First-principles data

PW91 run on In₂AlP₂As [No. 156] finished: theoretical band-gap energy = 0.66 eV
hybrid DFT (HSE06) run on YGaN₂ [No. 156] finished: theoretical band-gap energy = 2.10 eV
DFT (LDA) run on Hf2SSe3 [P3m1] finished: theoretical band-gap energy = 0.18 eV [measured: Hf2SSe3 (alloy, P-3m1): band gap = 1.35 eV (300 K, optical absorption edge)]
DFT-PBE run on PbSi₄C₄Sn [No. 156], lattice fixed to that of GeSi₄C₄Sn finished: theoretical band-gap energy = 0.00 eV
HSE06@PBE run on Pb₂MgMoO₆ [No. 87], biaxially strained by -2% in the (001) plane finished: theoretical band-gap energy = 2.85 eV
DFT (LDA) run on SnO₂ [No. 60], lattice fixed to that of PbO₂ (remark: doubtful: it relaxed to a cell whose proportions differ from the given one's by over 8%) finished: theoretical band-gap energy = 0.00 eV [measured: SnO2 (Pbcn): band gap = 3.74 eV (film, optical transmission)]
GW (G₀W₀@PBE) run on MgTe [No. 194], 4 GPa finished: theoretical band-gap energy = 1.69 eV [measured: MgTe (F-43m) at ambient pressure: band gap = 3.6 eV]
GLLB-SC run on ScGe₂SbTe₅ [No. 156], biaxially strained by -1% in the (0001) plane finished: theoretical band-gap energy = 0.71 eV